Calculations on MgBeZnSe3 (space group P3m1) ([1-100], [0001] shear strain component = +1.2%) with r2SCAN (remark: without LO-TO splitting) yield a highest Γ-point phonon frequency of 517 cm-1.
Calculations on MgCd2ZnSe4 (space group P-42m) with HSE06 yield a calculated band gap Eg of 2.1 eV.
Calculations on CdGeP2 chalcopyrite (under biaxial strain of +1% in the (001) plane, other dimensions fixed) with LDA yield a calculated direct gap Eg,dir of 0.680 eV. Experimentally, CdGeP2 (chalcopyrite, I-42d) has a band gap of 1.72 eV (300 K, direct, undoped).
With LDA, we obtain for RbCa2Cl5 (space group Immm) (at 4.5 GPa) a calculated direct gap Eg,dir of 4.416 eV.
With HSE06, we obtain for Ta2WMoP4 (space group Amm2) a density of states within about 0.2 eV of the Fermi energy of 0.294 states/eV per atom.
With PBEsol, we obtain for CdHgZn4Se6 (space group P3m1) an E_form of -0.5 eV per atom.
With PBEsol, we obtain for ilmenite CdSnO3 (uniaxial [11-20] strain of +1.5%) (remark: doubtful) a static relative permittivity of 13.
With PBEsol, we obtain for Sr2In2O5 (space group I-42m) (remark: without LO-TO splitting) a highest Γ-point phonon frequency of 635 cm-1.
Calculations on Mg2LaZn2 (space group I4/mmm) (-2% (110) biaxial strain) with r2SCAN+SOC yield a calculated band gap Eg of 0.0 eV.
Calculations on GaS (space group Pnnm) with HSE06 yield a calculated direct gap Eg,dir of 3.207 eV. In experiments on GaS (P63/mmc), the smallest direct gap is 2.92 eV (modulated reflectance at room temperature).
Calculations on ZrNbSi (space group Ima2) with PBEsol yield a polycrystalline longitudinal elastic wave velocity vl of 6.792 km/s, a polycrystalline transverse sound velocity of 4.043 km/s and a Debye temperature (elastic) of 515.3 K.
With HSE06, we obtain for MoZn2Al (space group P4/mmm) ([100], [001] shear strain component = +1.5%) a density of states within about 0.2 eV of the Fermi energy of 0.410 states/eV per atom, a mean carrier speed at the Fermi energy of 4.924 10⁵ m/s, an elastic strain energy of 1.037 meV atom⁻¹ and a tangential stress of 1.589 GPa.
With LDA, we obtain for CsScCdF6 (space group P312) an E_form of -3.3 eV per atom.
With r2SCAN, we obtain for Al4P2AsSb (space group Pmm2) (at 2 GPa) a d_max from As to its first coordination shell of 2.440 Å and a ΔV/V0 of -2.455 %.
With CAM-B3LYP+SOC, we obtain for K2ThCu2S4 (space group C2/m) (+1.5% biaxial strain in the (100) plane, other dimensions held) a calculated direct gap Eg,dir of 4.936 eV. As measured, unstrained K2ThCu2S4 (C2/m) has an optical gap of 2.17 eV (at an unstated temperature, by optical spectroscopy).
Calculations on Rb4KH5 (space group R-3m) with r2SCAN+D3(BJ)-ATM yield a lowest ω_opt(Γ) (< 0 if imaginary) of 35.32 cm-1, an average high-frequency dielectric constant of 2.652, a mean long-wavelength refractive index of 1.628 and a refractive index difference ne − no of 0.001.